DFT results

gallium phosphide, (110) slab, film thickness ~10 Å
functional: r2SCAN+SOC
ionization energy: 5.56 eV

monoclinic Bi2InSbTe6 in Pm, no. 6, isolated sheet, 2-layer slab
functional: r2SCAN+D4
remark: doubtful
ionization energy: 5.34 eV

B1 calcium telluride (110) surface, slab thickness = 15.6 Å
functional: HSE06
ionization energy: 4.72 eV

hexagonal lanthanum oxysulfide (10-11) surface in P-3m1, no. 164, slab thickness = 6.2 Å
functional: LDA
ionization energy: 5.00 eV

rhombohedral antimony triiodide, isolated sheet, 2-layer slab
functional: HSE06@PBE
ionization energy: 6.42 eV

3R-MoSSe, isolated sheet, 1-layer-thick film
functional: LDA
remark: doubtful
ionization energy: 6.19 eV

GeCrTe3, Al at the Cr position (AlCr) in a sheet, 25% Al doping
functional: PBEsol
ionization energy: 5.01 eV

trigonal WSeTe in P-3m1, no. 164, isolated sheet, 3-layer slab
functional: PBE+D3(BJ)
remark: doubtful
ionization energy: 4.05 eV

orthorhombic calcium fluoride (010) surface in Pnma, no. 62, slab thickness = 7.3 Å
functional: PBE
ionization energy: 7.97 eV
lab value: CaF2 (Fm-3m): ionisation energy = 11.96 eV (printed as work function, counted from valence band top)

Cs2SeBr6 in Fm-3m, (111) surface, 12.3 Å film
functional: LDA
ionization energy: 6.35 eV

In2SeS in P3m1, sheet, 3 layers
functional: r2SCAN+D3(BJ)
remark: doubtful
ionization energy: 6.07 eV

trigonal ordered In0.5Al0.5As (11-20) surface in P3m1, no. 156, slab thickness = 8.3 Å
functional: LDA
ionization energy: 5.37 eV

monoclinic ordered Sn0.5Ge0.5S0.5Se1.5 in Pm, no. 6, isolated sheet, 1-layer-thick film
functional: r2SCAN+D3(BJ)
remark: doubtful
ionization energy: 6.03 eV

tetragonal Li3Cl2I (110) surface in I4/mmm, no. 139, slab thickness = 11.0 Å
functional: PBE0@PBE
ionization energy: 7.44 eV

orthorhombic ordered Ge0.5Si0.5O2 (010) surface in Cmmm, no. 65, slab thickness = 12.3 Å
functional: HSE06@PBE
ionization energy: 9.14 eV

tungstenite (tungsten disulfide) in P6_3/mmc, no. 194, isolated sheet, 1-layer-thick film
functional: LDA
ionization energy: 5.95 eV
lab value: WS2 (R3m): ionisation energy = 5.74 eV (film, 1 layer)

monoclinic RuAs4 (010) surface in P2_1/c, no. 14, slab thickness = 10.2 Å
functional: PBEsol
ionization energy: 4.83 eV

2H-SiC in P63mc, (10-10) surface, 5.4 Å film, hydrogen-capped
functional: optB88-vdW
ionization energy: 5.18 eV

corundum-type gallium oxide (0001) surface, slab thickness = 4.5 Å
functional: PBE
ionization energy: 6.18 eV

ZnCoBr4, isolated sheet
functional: r2SCAN
ionization energy: 6.83 eV

spinel titanium disulfide (001) surface, slab thickness = 9.8 Å
functional: PBE
ionization energy: 5.94 eV

rock-salt zinc oxide (001) surface in Fm-3m, no. 225, slab thickness = 12.8 Å
functional: PBE0@PBE
ionization energy: 6.94 eV
lab value: ZnO (P63mc): ionisation energy = 7.82 eV (photothreshold)

rock-salt sodium bromide (001) surface, slab thickness = 5.9 Å
functional: HSE06@PBE
ionization energy: 7.36 eV

trigonal ordered AlP0.5As0.5 (11-20) surface in P3m1, no. 156, slab thickness = 7.9 Å
functional: LDA
ionization energy: 5.78 eV

rhombohedral ordered Sc0.75Al0.25N (11-20) surface in R-3m, no. 166, slab thickness = 6.2 Å
functional: PBEsol
ionization energy: 3.70 eV

orthorhombic boron phosphide in Fmm2, no. 42, isolated sheet, 3-layer slab
functional: LDA
ionization energy: 5.33 eV

hexagonal ScH2Cl (11-20) surface in P6/mmm, no. 191, slab thickness = 5.4 Å
functional: PBE
ionization energy: 4.66 eV

rhombohedral thallium arsenic selenide (11-20) surface in R3m, no. 160, slab thickness = 9.8 Å
functional: HSE06@PBE
ionization energy: 4.99 eV

chalcopyrite copper gallium sulfide (110) surface, slab thickness = 9.5 Å
functional: PBE
ionization energy: 5.38 eV

rhombohedral Bi2SSeTe in R3m, no. 160, isolated sheet, 1-layer-thick film
functional: HSE06@PBE
remark: doubtful
ionization energy: 6.30 eV

2H-WTe2 in P63/mmc, sheet, 4 layers
functional: HSE06@PBE
ionization energy: 4.73 eV

ordered In0.5Ga0.5Se, isolated sheet
functional: PBEsol
remark: doubtful
ionization energy: 6.01 eV